NaO [P-62m] / DFT (LDA) / calculated energy gap: 1.81 eV
B6P [R-3m], at 3 GPa / HSE06@PBE / calculated energy gap: 3.23 eV; vs measured: B6P (rhombohedral, R-3m) at ambient pressure: band gap 3.4 eV (298 K, indirect)
GaAl₂N₃ [Cm, #8], +1% (001) biaxial strain / DFT (LDA) / calculated energy gap: 3.12 eV; vs measured: GaAl2N3 (alloy, P63mc): band gap 4.87 eV (film, optical transmittance and reflectance)
NaLiTe2 [P63/mmc], -0.75% biaxial strain in the (0001) plane / DFT-PBEsol / calculated energy gap: 0.00 eV